CuCdAlS$_{3}$ (010) in Cm, t$_{film}$ = 5.7 Å / PET-OMAD-S (machine-learned potential) / surface energy: 0.5 J/m²
Heusler ErPd2Sn, (110) slab, 4.7 Å slab / SevenNet-l3i5 (machine-learned potential) / surface energy: 0.7 J/m²
germanium diiodide in R$\bar{3}$m / HSE06 / calculated band gap: 2.6 eV [expt.: GeI2 (P-3m1): band gap 2.59 eV (optical measurement)]
YAgSnTe$_{3}$ in P2$_{1}$/m, neutral Y on the Ag site, vs. pure elements, 24 atoms/cell / vdW-DF-cx (remark: doubtful: it includes the strain energy of another functional's geometry) / formation energy: -1.3 eV
RuCoGaGe in F-43m, (110) surface, 8.3 Å film / r2SCAN+rVV10 / density of states within about 0.2 eV of the Fermi level: 0.497 states/eV per atom
CaZn$_{2}$GaAl, thin (100)-oriented layer, t$_{film}$ ≈ 10 Å, surface ∥ parent {100}_tet / PBEsol / work function: 4.0 eV
silicon dioxide in P1 / evGW0@r2SCAN / calculated widest gap near the Fermi level: 9.507 eV / calculated gap between filled and empty levels: 9.507 eV [expt.: SiO2 (α-quartz, P3121): band gap 8.9 eV]
GaAl3Sb4 in Amm2, neutral Sb interstitial, 32-atom cell, from the pure elements / HSE06 (remark: doubtful: it includes the strain energy of another functional's geometry) / formation energy: 3.1 eV
In$_{2}$Ga$_{3}$P$_{2}$Sb$_{3}$ (010) in Cm, t$_{film}$ = 8.5 Å / HSE06 / surface energy: 0.5 J/m²
Pd$_{2}$Al (001) in I4/mmm, t$_{film}$ = 14.8 Å / PBEsol / work function: 4.9 eV
InGa$_{5}$Se$_{5}$S in Cm / r2SCAN+D3(BJ) / lattice constant a: 16.22 Å / lattice constant b: 3.772 Å / lattice constant c: 11.86 Å / density: 4.975 g/cm³ / mean distance to the nearest neighbour: 2.434 Å / β of the conventional cell: 125.0 °
Au$_{2}$Ag$_{8}$In (001) in C2/m, t$_{film}$ = 12.5 Å / AM05 / work function: 4.1 eV
ordered Zn0.75Cd0.25S0.25Se0.25Te0.5 in Amm2, #38 / SevenNet-l3i5 (machine-learned potential) / formation energy: -0.6 eV per atom
Ge$_{11}$Si$_{5}$ in Cm, Sb-for-Ge substitution (site 2 of 11), 9.09% Sb doping / AM05 / calculated widest gap near the Fermi level: 0.287 eV / calculated gap between filled and empty levels: 0.000 eV
YTlSeTe (11$\bar{2}$0) in P$\bar{6}$m2, t$_{film}$ = 4.2 Å / r2SCAN / ionization potential: 5.6 eV
Be$_{2}$HgZnSeTe$_{3}$ in Pmm2 / r2SCAN / formation energy: -0.5 eV per atom
Mo$_{3}$WSe$_{4}$S$_{4}$ in Cm / HSE06+D3(BJ) / calculated band gap: 1.4 eV
trigonal potassium hexahydridosilicate (11$\bar{2}$0), t$_{film}$ = 10.6 Å / LDA (remark: doubtful: it includes the strain energy of another functional's geometry) / surface energy: 0.5 J/m²
Ag$_{4}$Cd$_{8}$Tl$_{4}$S$_{15}$Cl in Cm / HSE06 (remark: doubtful) / calculated widest gap near the Fermi level: 0.771 eV / largest spin moment on one atom: 0.000 μB
MnPdTe2 in R3m, sheet, 1 layer / HSE06 (remark: doubtful) / work function: 5.3 eV
Ba$_{2}$BiSb$_{3}$ in C2/m / r2SCAN / elastic Debye temperature: 86.57 K
monoclinic Cu$_{2}$SiS$_{3}$, Bi-for-Si substitution, 1 in every 6 substituted / PBEsol / calculated widest gap near the Fermi level: 1.128 eV / calculated gap between filled and empty levels: 0.000 eV [expt.: undoped Cu2SiS3 (Cc): band gap 2.56 eV (powder)]
InAlS2 in C2, (100) surface, 15.0 Å film / HSEsol (remark: doubtful: it includes the strain energy of another functional's geometry) / surface energy: 0.1 J/m²
CsK$_{2}$YbP$_{2}$O$_{8}$ in P$\bar{3}$m1, N-for-O substitution (site 1 of 2), 1 in every 16 substituted / mBJ (remark: 4f moments left out) / net spin moment of the cell: 1 μB / largest spin moment on one atom: 0.685 μB
lutetium pyrogermanate in C2/m / PBEsol / volume: 14 Å³ per atom [expt.: Lu2Ge2O7 (P41212): volume 12.57 Å³/atom (diffraction)]
Hg$_{3}$Se$_{2}$Cl$_{2}$ in I2$_{1}$3, P-for-Se substitution, 1 in every 8 substituted / PBEsol+D3(BJ) (remark: doubtful: it includes the strain energy of another functional's geometry) / substitution energy: 2.1 eV
PuOF in P4/nmm, (100) surface, 7.8 Å film / HSE06 / net magnetic moment: 1.7 μB per atom
Ge$_{9}$C in R3m / r2SCAN / lattice constant a: 3.883 Å / lattice constant c: 47.58 Å
Ag$_{2}$AlTeSe$_{4}$ in P1, Si-for-Al substitution, 1 in every 4 substituted / HISS / density of states within about 0.4 eV of the Fermi level: 0.296 states/eV per atom
GdPdSb in P6$_{3}$mc / HSE06 / density of states within about 0.2 eV of the Fermi level: 0.095 states/eV per atom / spin polarisation near the Fermi level: 65.76 % / largest spin moment on one atom: 7.089 μB
HfPtGe (10$\bar{1}$0) in P$\bar{6}$2m, t$_{film}$ = 5.8 Å / r2SCAN / mean distance to the nearest neighbour: 2.644 Å / distance between the film's outermost nuclei: 4.258 Å / shortest distance between two atoms: 2.558 Å
CaZn$_{11}$ in I4$_{1}$/amd, Hg-for-Zn substitution (site 3 of 3), 1 in every 22 substituted / PBEsol / substitution energy: 0.3 eV